HSE06 gives ClDyO (space group R-3m, rhombohedral) (remark: 4f levels left out) a theoretical lowest direct bandgap of 6.30 eV.
r2SCAN gives PbHfO3 (lead hafnium oxide) (space group Ima2, orthorhombic) a V/N of 14.2 Å³/atom. Experiment gives PbHfO3 (Pbam) a volume of 14.10 Å³/atom (100 K, diffraction).
r2SCAN+rVV10 predicts that LiSSi5 (space group P-3m1, trigonal) has a crystal density of 2.21 g/cm3, an energy above the lowest-energy combination of other phases of 42 meV atom⁻¹ and a cohesive energy E_c of 4.50 eV atom⁻¹.
PBE gives intermetallic BaSrZn (space group I4mm, tetragonal) a theoretical E_g of 0.00 eV.
r2SCAN predicts that intermetallic MgPd2Sn (space group Fm-3m, cubic) has a resistivity ρ at 300 K of 10.1 uOhm cm.
r2SCAN gives Mg2RhSi (space group F-43m) an average C_abs/V of a small sphere in water (λ = 700–1350 nm) of 14.5 μm² per μm³ and an average C_abs/V of a small sphere in water (λ = 400–700 nm) of 14.1 μm² per μm³.
r2SCAN+rVV10 gives TaGe2 (tantalum germanide) (space group I4/mcm, tetragonal) a magnetic moment of 0.00 μB per atom.
PBEsol predicts that NbTe (niobium telluride) (space group Fm-3m, cubic) has a crystal density of 8.19 g/cm3 and a DOS(E_F) of 1.48 per eV per atom.
DD-r2SCANH with spin-orbit coupling predicts that antifluorite Ca2Ge has a smallest vertical gap relative to the band gap E_g, both from DD-r2SCANH of 0.00 eV.
HSE06 predicts that zinc blende BeTe has a formation energy of -0.50 eV atom⁻¹.
r2SCAN+rVV10 predicts that ScNbTe4 (scandium niobium telluride) (space group P-3m1, trigonal) has a formation energy of -0.78 eV atom⁻¹.
r2SCAN gives antiperovskite AlCSc3 (space group Pm-3m, cubic) a width of the photon-energy interval showing hyperbolic behaviour of 0.00 eV, a chroma of 13, a color coordinate L* of 74, a CIE a* of -1, a b* value of -13 and a flat-surface absorptance averaged over the solar spectrum of 53 %.